According to DFT (r2SCAN), Pd2O3 in Cmmm has a maximum magnetic moment on an individual atom of 0.56 Bohr magnetons, a net magnetization of 0.01 T, a magnitude of the spin polarisation P at the Fermi energy of 12 % and an energetic preference for ferromagnetism over the lowest-lying alternative ordering of -12.8 meV per magnetic atom. At the DFT (r2SCAN) level, Co2Ni in P-3m1 shows a maximum magnetic moment on an individual atom of 1.93 Bohr magnetons, a net magnetization of 1.57 T, a magnitude of the spin polarisation P at the Fermi energy of 59 % and an energetic preference for ferromagnetism over the lowest-lying alternative ordering of 15 meV per magnetic atom. At the DFT (r2SCAN) level, cubic Ni6FeSi in Fm-3m shows a maximum magnetic moment on an individual atom of 3.23 Bohr magnetons, a net magnetization of 0.83 T, a magnitude of the spin polarisation P at the Fermi energy of 59 % and an energetic preference for ferromagnetism over the lowest-lying alternative ordering of 28 meV per magnetic atom. At the r2SCAN+rVV10 level, monoclinic Nb6ZnCu4Rb12Te24 in C2 shows a maximum magnetic moment on an individual atom of 0.13 Bohr magnetons, a net magnetization of 0.00 T and an energetic preference for ferromagnetism over the lowest-lying alternative ordering of 5 meV per magnetic atom. At the hybrid DFT (HSE06) level, tetragonal Mn14CuS14At in I-4 shows a maximum magnetic moment on an individual atom of 4.31 Bohr magnetons, a net magnetization of 0.00 T and an energetic preference for ferromagnetism over the lowest-lying alternative ordering of -107 meV per magnetic atom. According to DFT (r2SCAN), tetragonal Pd44Fe15C in P4/m has a maximum magnetic moment on an individual atom of 3.57 Bohr magnetons, a net magnetization of 0.90 T, a magnitude of the spin polarisation P at the Fermi energy of 42 % and an energetic preference for ferromagnetism over the lowest-lying alternative ordering of 19 meV per magnetic atom. At the DFT (r2SCAN) level, V5S8 in P2/m shows a maximum magnetic moment on an individual atom of 1.82 Bohr magnetons, a net magnetization of 0.43 T, a magnitude of the spin polarisation P at the Fermi energy of 91 % and an energetic preference for ferromagnetism over the lowest-lying alternative ordering of 7 meV per magnetic atom. Experimentally, V5S8 (C2/m) has an ordered moment of 1.5 μB (for V, neutron diffraction). At the r2SCAN+U level, monoclinic Ti15AlO32 in Cm (remark: the magnetic order is undecided) shows a maximum magnetic moment on an individual atom of 0.62 Bohr magnetons, a net magnetization of 0.02 T and an energetic preference for ferromagnetism over the lowest-lying alternative ordering of 0.0 meV per magnetic atom. According to r2SCAN+rVV10, monoclinic ZrCr2Te4 in C2/m has a maximum magnetic moment on an individual atom of 3.52 Bohr magnetons, a net magnetization of 0.49 T, a magnitude of the spin polarisation P at the Fermi energy of 67 % and an energetic preference for ferromagnetism over the lowest-lying alternative ordering of 34 meV per magnetic atom. According to DFT (r2SCAN), rhombohedral ThY15O24 in R-3 (remark: the magnetic order is undecided) has a maximum magnetic moment on an individual atom of 0.05 Bohr magnetons and a net magnetization of 0.02 T. According to DFT (r2SCAN), monoclinic Ti8YbO6 in C2/m (remark: the magnetic order is undecided) has a maximum magnetic moment on an individual atom of 0.26 Bohr magnetons, a net magnetization of 0.00 T, a magnitude of the spin polarisation P at the Fermi energy of 0.00 % and an energetic preference for ferromagnetism over the lowest-lying alternative ordering of -1 meV per magnetic atom. At the r2SCAN+U level, orthorhombic MnPO4 in Cmcm (remark: the magnetic order is undecided) shows a maximum magnetic moment on an individual atom of 3.31 Bohr magnetons, a net magnetization of 0.72 T, a magnitude of the spin polarisation P at the Fermi energy of 100 % and an energetic preference for ferromagnetism over the lowest-lying alternative ordering of 1 meV per magnetic atom.